DFT-r2SCAN run on Zr3O (space group R-3c) finished: lattice constant a = 5.657 Å, lattice constant c = 15.58 Å, density = 6.684 g/cm³, mean distance to the nearest neighbour = 2.270 Å, shortest distance from O to its first shell of neighbours = 2.270 Å, longest distance from O to its first shell of neighbours = 2.270 Å [lab value: a = 5.63, c = 15.592 Å (diffraction)]
DFT-PBEsol run on Nb4CrMoB4 (space group P4/m) finished: formation energy = -0.70 eV/atom
r2SCAN+SOC run on UAuSb2 (space group P4/nmm), +1% biaxial strain in the (001) plane finished: magnetic moment = 0.02 μB/atom [lab value: unstrained UAuSb2 (P4/nmm): saturation moment per atom = 0.2 μB (1.9 K, spontaneous magnetization)]
DFT (LDA) run on TiCu2 (space group Cmcm) finished: density of states within about 0.2 eV of the Fermi level = 1.010 states/eV per atom, spin polarisation near the Fermi level = 11.40 %, largest spin moment on one atom = 0.560 μB